Calculated properties

Task: estimate the PBE0@PBE result for a 2D form of trigonal Sn₂SeS₃ (P3̄m1, no. 164) (2 ML).
Answer: computed band gap 2.59 eV

Task: estimate the LDA result for a 2D form of Sn₄S₂TeSe (remark: doubtful).
Answer: electron affinity 3.90 eV

Task: estimate the SCAN result for monoclinic CdPbO₂ (P2₁/m, no. 11).
Answer: computed band gap 1.22 eV

Task: estimate the GGA-PBEsol result for a slab cut parallel to the (110) plane of ruthenium monoaluminide (approximately 12 Å thick, with Zr on the outermost Al sites).
Answer: computed band gap 0.00 eV

Task: estimate the GGA-PBE result for the (100) surface of NaAlGe (P4/nmm) (8.4 Å film).
Answer: mean distance to the nearest neighbour 2.758 Å, distance between the film's outermost nuclei 6.344 Å and shortest distance between two atoms 2.510 Å

Task: estimate the PET-OMat-S (machine-learned potential) result for a vanadium substitutional on Ta in rhombohedral TiTaC₂ (R3̄m, no. 166) (1 out of 7).
Answer: substitution energy 0.65 eV

Task: estimate the HSEsol result for monoclinic TaNbO₅ (P2/m, no. 10).
Answer: computed widest gap near the Fermi level 3.151 eV and computed gap between filled and empty levels 3.151 eV

Task: estimate the r²SCAN result for orthorhombic Pb₄TeS₂Se (Pmmm, no. 47).
Answer: mean distance from Te to its 6 nearest neighbours 3.145 Å

Task: estimate the SevenNet-0 (machine-learned potential) result for a (112̄0) slab of trigonal InAl₂AsSb₂ (P3m1, no. 156) (6.6 Å thin film).
Answer: surface energy 0.36 J/m2

Task: estimate the AM05 result for Y2TaNbO8 (Immm).
Answer: hole mass (harmonic mean over directions) 2.370 m_e

Task: estimate the GGA-PBEsol result for a (112̄0) slab of rhombohedral Mg₃ZnSe₄ (R3̄m, no. 166) (9.6 Å thin film).
Answer: electron affinity 4.17 eV

Task: estimate the r²SCAN result for B20 nickel monosilicide (P2₁3, no. 198).
Answer: volume 11.1 Å³/atom
As measured, NiSi (Pnma) has a volume of 12.10 Å³/atom (diffraction).

Task: estimate the rev-vdW-DF2 result for monoclinic In₄TeSeS₂ (Pm, no. 6).
Answer: electron effective mass 0.09 m_e

Task: estimate the GGA-PBEsol result for hexagonal Nb₂VN₃ (P6̄m2, no. 187).
Answer: density of states within about 0.4 eV of the Fermi level 0.204 states/eV per atom

Q: What does PET-OMAD-S (machine-learned potential) give for monoclinic Hf₂Ta₃ (C2/m, no. 12)?
A: The bulk modulus is 130 GPa.

Q: What does MACE-MPA-0 (machine-learned potential) give for K4ZnCSe (R3m)?
A: The volume is 32.2 Å³/atom.

Task: estimate the GFN1-xTB (tight binding) result for orthorhombic In₆P₅As (C222, no. 21).
Answer: bulk modulus 65 GPa

Q: What does PBE+D4 give for the La(Ca) defect in cubic calcium difluoride (Fm3̄m, no. 225) (1 out of 8)?
A: The net spin moment of the cell is 0.926 μB and the largest spin moment on one atom is 0.819 μB.

Task: estimate the SevenNet-l3i5 (machine-learned potential) result for a (112̄0) slab of hexagonal tungsten monocarbide (P6̄m2, no. 187) (5.8 Å thin film).
Answer: surface energy 4.39 J/m2
Experimentally, WC (P-6m2) has a mean surface energy of 2.8 J/m².

Task: estimate the r²SCAN result for Sn substituting for As in Na3AsS4 (I-43m) (1 in 4) (remark: doubtful: it includes the strain energy of another functional's geometry).
Answer: substitution energy 0.49 eV

Task: estimate the GGA-PBE result for the (11-20) surface of AlCu (P-6m2) (5.6 Å film).
Answer: density of states within about 0.2 eV of the Fermi level 0.431 states/eV per atom

Task: estimate the GGA-PBE result for a (001) slab of monoclinic Ni₃Ga₄ (C2/m, no. 12) (9.3 Å thin film).
Answer: density of states within about 0.2 eV of the Fermi level 0.544 states/eV per atom

Q: What does GGA-PBE give for CsCl-type ruthenium monosilicide?
A: The lattice constant a is 2.935 Å, the density is 8.479 g/cm³, the mean distance to the nearest neighbour is 2.542 Å and the shortest distance between two atoms is 2.542 Å.
In the lab, it shows a = 2.9 Å (α, CsCl type) and a density of 8.5 g/cm³ (β, B2).

Task: estimate the HSE06 result for the Cu(Zn) defect in trigonal Mg₃Zn₂CdO₆ (P31m, no. 157) (1 out of 6).
Answer: computed gap between filled and empty levels 2.698 eV, net spin moment of the cell 1 μB and largest spin moment on one atom 0.791 μB